Mn3(AsO4)2 (P21/c): calculated and measured properties

Volume: calculated: r²SCAN+U 13.17 Å³/atom | expt.: 13.09 Å³/atom (296 K, diffraction)